DFT results

## chromic anhydride (#40), neutral O vacancy (site 2 of 3), simulation box of 32 atoms
rVV10 results
calculated widest band gap in the vicinity of the Fermi level: 0.977 eV
calculated energy gap between occupied and unoccupied states: 0.296 eV
experiment: undoped CrO3 (Ama2): optical gap 2.0 eV

## gallium monosulfide (#166)
r2SCAN+D4 results
calculated minimum direct band gap: 1.994 eV
experiment: GaS (3-layer polytype, R-3m): band gap 2.55 eV (film, room-temperature photoluminescence)